First-principles data

## HgZn2Se2Te(11-20) slab in #156, 8.4 Å thick film
DFT-LDA results
calculated electronic band gap: 1.09 eV

## Fr2HgF2Cl2(100) slab in #139, 9.9 Å thick film
HISS results
calculated electronic band gap: 4.67 eV

## AuInTe2 in #49, two-dimensional structure, number of layers: 1
r2SCAN+rVV10 results
calculated electronic band gap: 1.91 eV

## SrCaSnPbTe4 in P2/m
r2SCAN0 results
calculated electronic band gap: 2.54 eV

## SiSO in #24
r2SCAN meta-GGA results
calculated electronic band gap: 4.02 eV

## BaZrN2(100) slab in #129, 6.2 Å thick film
HLE17 results
calculated electronic band gap: 1.79 eV
measured: bulk BaZrN2 (P4/nmm): band gap = 1.97 eV (polycrystal, optical absorption edge)

## Nb5TiC6(010) slab in #12, 4.7 Å thick film
HSE06 hybrid DFT results
calculated electronic band gap: 0.00 eV

## silver aluminum telluride in #122
r2SCAN+D3(BJ) results
calculated electronic band gap: 1.76 eV
measured: band gap = 2.2 eV (chalcopyrite)

## Zr2Co2Sn, (100)-oriented film, ~11 Å thick, indexed on the ordered crystal's axes, outermost Co replaced by Mn
HISS results
calculated electronic band gap: 0.00 eV

## LaPtPdIn in #186
HSE06 hybrid DFT results
calculated electronic band gap: 0.00 eV

## YAg2Al in Fm-3m
HSE06 hybrid DFT results
calculated electronic band gap: 0.00 eV

## In5NP3As in #8
r2SCAN+D3(BJ) results
calculated electronic band gap: 0.00 eV

## CaAg2GeSi in #107
HSE06 hybrid DFT results
calculated electronic band gap: 0.00 eV

## RuNi2Cu2 in #166
TM results
calculated electronic band gap: 0.00 eV

## ScTiIr in #189
GGA-PBEsol results
calculated electronic band gap: 0.00 eV

## Fr2TlAlF6 in #225
r2SCAN meta-GGA results
calculated electronic band gap: 6.06 eV